## Ga2Mo (Cmcm, No. 63), (151) facet
r2SCAN+rVV10 results
work function Φ: 4.5 eV

## HgCr2O4 (mercury chromite) (Fd-3m, No. 227)
r2SCAN+U results
density: 7.44 g/cc
decomposition energy (negative if stable): 9 meV per atom
expt.: density = 7.54 g/cm³ (cubic F)

## KGe3As3 (Pnma, No. 62)
r2SCANh results
ΔE_f: -0.3 eV atom⁻¹

## 2H-molybdenum(IV) selenide
a learned potential, harmonic, on a structure that the potential relaxed and DFT didn't results
minimum optical mode frequency at Γ from a machine-learning force field (MLFF, imaginary modes negative): 23 cm-1
ω_max(Γ) (MLIP, no LO-TO splitting): 360 cm-1
minimum phonon frequency over cell-doubling q-points with a machine-learned interatomic potential (negative values denote imaginary frequencies): 16 cm-1
MLIP minimum phonon frequency ω_min (negative if imaginary, otherwise 0): 0 cm-1
highest phonon frequency from a machine-learned interatomic potential: 360 cm-1
average phonon frequency from a machine-learning interatomic potential: 207 cm-1
expt.: MoSe2 (2H, P63/mmc): highest zone-centre phonon = 353 cm⁻¹ (few layers, film, 2 layers, 300 K, confocal Raman)